First-principles data

With r2SCAN, we obtain for the (1 0 1) face of tetragonal LiGeBO<sub>4</sub> (I-4, tetragonal) (remark: may be polar) a specific surface energy of 1.24 J m-2.
With r2SCAN, we obtain for zincblende aluminium nitride a magnetic moment per atom of 0.00 μB/atom.
Calculations on trigonal Cd<sub>2</sub>MnTe<sub>3</sub> (P3m1, trigonal) with HSE06 yield a calculated E<sub>g</sub> (direct) of 1.94 eV.
With AFQMC on the volume (with the RPA's size correction), we obtain for cubic sodium antimony hexafluoride (Fm-3m, cubic) an AFQMC bulk modulus of 31 GPa, an AFQMC equilibrium volume of 17.72 A^3/atom and an auxiliary-field quantum Monte Carlo correction to the volume of -1.4 %. Experiment gives it a volume of 17.13 Å³/atom (diffraction).